Calculated properties

compound & space group & system & theory & remark & result & measured \\
\hline
rhombohedral Sn$_{7}$S$_{2}$Se$_{5}$ & R-3m, rhombohedral & lattice fixed to that of Ge$_{7}$S$_{2}$Se$_{5}$ & DFT (PBE) & - & avg. NN distance r$_{NN}$ 2.786 Å; average Sn-site bond length (6 nearest neighbors) 2.800 Å & - \\
rhombohedral MgZnO$_{2}$ & R-3m, rhombohedral & +4.5% axial strain in the [0001] direction & DFT (PBE) & - & lowest zone-center optical phonon frequency (negative if imaginary) 127.5 cm-1; mean high-frequency relative permittivity 4.160 & - \\
simple cubic antimony & - & under 6 GPa pressure & DFT (PBEsol) & doubtful & density of electronic states g(E) within roughly 0.2 eV on either side of the Fermi level 0.436 states/eV per atom & - \\
tetragonal Ba$_{2}$TiRuO$_{6}$ & P4/mmm, tetragonal & - & rVV10 & - & volume 13 A^3/atom & - \\
wurtzite aluminum arsenide & - & - & DFT (PBE) & - & theoretical density 3.591 g/cm3; avg. NN distance r$_{NN}$ 2.480 Å; length of lattice vector a 4.045 Å; length of lattice vector c 6.650 Å; average As-site bond length (4 nearest neighbors) 2.483 Å & AlAs (zincblende, F-43m): density 3.76 g/cm³ \\
arsenic triselenide & - & free-standing 2D crystal, +1.6% uniaxial strain along the shortest lattice vector & r2SCAN meta-GGA & doubtful: it relaxed to a cell whose proportions differ from the given one's by over 8% & strain energy 0.228 meV atom⁻¹; 2D uniaxial stress σ (positive in tension) 0.082 N/m & - \\
wurtzite LiF & P63mc & - & DFT (PBEsol) & - & volume 10 A^3/atom & LiF (Fm-3m): volume 8.17 Å³/atom (diffraction) \\
rhombohedral Sc$_{2}$CS & R3m, rhombohedral & - & DFT (PBEsol) & - & volume 19 A^3/atom & - \\
rhombohedral Cd$_{2}$AsCl & R3m, rhombohedral & - & DFT (PBEsol) & - & formation enthalpy -0.3 eV per atom & - \\
trigonal Al$_{6}$PAs$_{5}$ & P3m1, trigonal & lattice fixed to that of Ga$_{6}$PAs$_{5}$ & DFT (PBE) & - & calculated electronic band gap 1.3 eV & - \\
hexagonal InNbC$_{2}$ & P6$_{3}$mc, hexagonal & - & DFT (PBE) & - & calculated electronic band gap 0.4 eV & - \\
rhombohedral Cu$_{3}$TeS$_{3}$Cl & R3m, rhombohedral & (10-10) biaxial strain, ε = -0.8% & r2SCAN0 & - & calculated E$_{g}$ (direct) 2.715 eV & - \\
trigonal GaAl$_{5}$P$_{3}$As$_{3}$ & P3m1, trigonal & (0001) biaxial strain, ε = -2% & r2SCAN meta-GGA & - & out-of-plane strain ε$_{⊥}$ for the (0001) orientation 0.999 % & - \\
rhombohedral La$_{2}$ScAlO$_{6}$ & R-3, rhombohedral & - & BLYP & doubtful & hole eff. mass (directional harmonic avg.) 1.049 m0 & - \\
SnGeTe4 & Cmc21 & - & r2SCAN+rVV10 & - & density of electronic states g(E) within roughly 0.4 eV on either side of the Fermi level 0.320 states/eV per atom & - \\
rock-salt HfC & Fm-3m & - & optB88-vdW & - & volume 13 A^3/atom & - \\
MoS2 & - & sheet, on the lattice of MoSe2 & HSE06 hybrid DFT & - & calculated electronic band gap 1.3 eV & - \\
tetragonal WRh & P4/mmm, tetragonal & - & RPBE & - & Debye temperature from elastic wave velocities 413.7 K & - \\
hexagonal tin carbide & P-6m2, hexagonal & - & r2SCAN meta-GGA & doubtful: it includes the strain energy of another functional's geometry & formation enthalpy 1.6 eV per atom & - \\
hexagonal CdSiSe$_{2}$ & P-6m2, hexagonal & - & rev-vdW-DF2 & - & density of electronic states g(E) within roughly 0.2 eV on either side of the Fermi level 0.254 states/eV per atom & - \\
Sr2PbTi3O9 & P4/mmm & -0.5% biaxial strain in the (001) plane & PET-MAD-S 1.6 (machine-learned potential) & - & strain energy 0.680 meV atom⁻¹; half-trace of the in-plane stress tensor (compression negative) -1.836 GPa & - \\
monoclinic Cu$_{2}$PbO$_{2}$ & C2/c, monoclinic & +2.25% [001]/[010] shear strain & r2SCAN meta-GGA & doubtful & hole eff. mass (directional harmonic avg.) 1.825 m0 & - \\
orthorhombic CdMnTe$_{2}$ & Cmmm, orthorhombic & (100) biaxial strain, ε = +1% & CHGNet 0.3.0 (machine-learned potential) & - & volume 27 A^3/atom & - \\
rhombohedral ZnAuAlO$_{4}$ & R3m, rhombohedral & under 8 GPa pressure & DFT-LDA & - & density of electronic states g(E) within roughly 0.2 eV on either side of the Fermi level 0.325 states/eV per atom & - \\
NbSnSe2Te2 & P2/m & on the lattice of NbPtSe2Te2 & DFT (PBE) & - & density of electronic states g(E) within roughly 0.2 eV on either side of the Fermi level 0.407 states/eV per atom & - \\
NaGe2N3 & Cmc21 & - & DFT (PBE) & - & volume 13 A^3/atom & - \\
In2NP & P3m1 & - & DFT (PBE) & - & Hill shear modulus 31.48 GPa; Hill-averaged Young's modulus 83.05 GPa; elastic stiffness coefficient c$_{11}$ 115.5 GPa; elastic stiffness coefficient c$_{12}$ 56.75 GPa; elastic stiffness coefficient c$_{13}$ 47.94 GPa; elastic stiffness coefficient c$_{33}$ 154.8 GPa & - \\
orthorhombic titanium aluminide & Pnma, orthorhombic & - & PET-OMAD-S (machine-learned potential) & - & volume 16 A^3/atom & - \\
Sc3C2I & P-3m1 & - & WC & - & volume 17 A^3/atom & - \\
β-GaSe & P63/mmc & -2.25% biaxial strain in the (0001) plane & r2SCAN0 & - & calculated electronic band gap 2.9 eV & unstrained GaSe (P63/mmc): band gap 2.0 eV \\
orthorhombic ZrSiGe & F222, orthorhombic & lattice fixed to that of TiSiGe & r2SCAN meta-GGA & - & density of electronic states g(E) within roughly 0.2 eV on either side of the Fermi level 0.284 states/eV per atom & - \\
orthorhombic sodium niobate & Amm2, orthorhombic & - & DFT (PBEsol) & - & static dielectric constant 221 & NaNbO3 (Pbcm): static permittivity 260 (298 K, at 1 kHz) \\